compound & space group & case & experiment & method & remark & result \\
\hline
orthorhombic hafnium zirconate & Pmn2$_{1}$ & -3% axial strain in the [100] direction & - & HSE06 & - & calculated smallest direct gap 4.289 eV \\
CsLuS2O8 & P-3m1 & - & - & r2SCAN & - & calculated smallest direct gap 6.325 eV \\
monoclinic calcium metaniobate & C2/m & under biaxial strain of +1% in the (001) plane & - & HSE06 & - & calculated smallest direct gap 5.329 eV; energy relative to the unstrained cell 1.941 meV/atom; mean in-plane stress, positive in tension 2.256 GPa \\
YAlPAs & P3m1 & - & - & HSE06 & - & calculated smallest direct gap 2.011 eV \\
ScIn2GaN4 & P3m1 & - & - & TPSSh & - & calculated smallest direct gap 1.482 eV \\
chalcopyrite zinc silicon nitride & - & - & - & r2SCAN & - & calculated smallest direct gap 3.957 eV \\
Cs3RbPd2Te4 & C2 & at 1 GPa & - & HSE06 & - & calculated smallest direct gap 1.564 eV \\
SbNO & I212121 & - & - & LDA & doubtful: it relaxed to a cell whose proportions differ from the given one's by over 8% & calculated smallest direct gap 1.189 eV \\
trigonal Ca$_{3}$S$_{2}$Se & P$\bar{3}$m1 & - & - & HSE06 & - & calculated smallest direct gap 3.956 eV \\
orthorhombic germanium disulphide & Fdd2 & -0.8% axial strain in the [010] direction & - & HSE06 & - & calculated smallest direct gap 3.583 eV; energy relative to the unstrained cell 0.313 meV/atom; uniaxial stress, positive in tension -0.434 GPa \\
delafossite AgAlO2 & R-3m & - & - & HSE06 & - & calculated smallest direct gap 4.207 eV \\
orthorhombic Al$_2$GaInP$_4$ & Amm2, orthorhombic & - & - & HSEsol & - & calculated smallest direct gap 2.102 eV \\
orthorhombic AgScSnS$_{4}$ & Imma & - & - & HISS+SOC & - & calculated smallest direct gap 1.322 eV \\
β-mercury(II) sulfide & F$\bar{4}$3m & -0.5% axial strain in the [001] direction & HgS (F-43m): optical gap 0.54 eV (film, absorption edge from transmission and reflection) & HSE06 & - & calculated smallest direct gap 0.401 eV; energy relative to the unstrained cell 0.102 meV/atom; uniaxial stress, positive in tension -0.243 GPa \\
1T-hafnium(IV) sulfide & P$\bar{3}$m1 & +3% axial strain in the [1$\bar{1}$00] direction & - & r2SCAN+D3(BJ) & - & calculated smallest direct gap 2.036 eV \\
orthorhombic InGaS$_{2}$Se & Cmc2$_{1}$ & - & - & HSE06+D3(BJ) & - & calculated smallest direct gap 2.619 eV; hole mass (harmonic mean over directions) 0.698 m_e; shear modulus (Hill average) 24.33 GPa; Young's modulus (Hill average) 61.86 GPa; Poisson's ratio (Hill average) 0.271 \\